At the SevenNet-0 (machine-learned potential) level, Ge2CSe6 (No. 21) (at 3 GPa) shows an atomic volume of 29.3 A^3/atom. Experimentally, AlN (P63mc) has a volume of 10.43 Å³/atom (diffraction). According to PET-MAD-S 1.6+D3(BJ) (machine-learned potential), the aluminum nitride AlN (No. 216) has an atomic volume of 10.3 A^3/atom. According to PET-OMat-S (machine-learned potential), the yttrium scandium antimonide YScSb4 (No. 38) has an atomic volume of 26.0 A^3/atom. According to PET-OMat-S (machine-learned potential), the bismuth samarium copper oxide BiSmCuO4 (No. 107) has an atomic volume of 14.0 A^3/atom. According to rev-vdW-DF2, Sn2SSe (No. 31) has an atomic volume of 26.0 A^3/atom. According to SevenNet-0 (machine-learned potential), LiFeS2 (P-3m1) has an atomic volume of 14.4 A^3/atom. At the DFT-PBEsol level, NiPt3Ge2Si2 (No. 6) ((001) plane strained biaxially by -3%) shows an atomic volume of 14.3 A^3/atom. At the DFT-PBE level, Ga2InB3N6 (No. 156) (at 3 GPa) shows an atomic volume of 9.3 A^3/atom. According to PET-OMat-S (machine-learned potential), intermetallic PdCuCoSn (No. 156) has an atomic volume of 16.7 A^3/atom. According to GFN1-xTB (tight binding), Si3Sn (No. 115) has an atomic volume of 24.1 A^3/atom. In experiments on unstrained LiMnO2 (Pmmn), the volume is 9.26 Å³/atom (diffraction). At the MACE-MPA-0+D3(BJ) (machine-learned potential) level, the lithium manganese oxide LiMnO2 (No. 2) ((001) plane strained biaxially by -4.5%) shows an atomic volume of 8.9 A^3/atom. According to DFT-PBE, intermetallic NbAlCoNi (No. 47) has an atomic volume of 13.3 A^3/atom.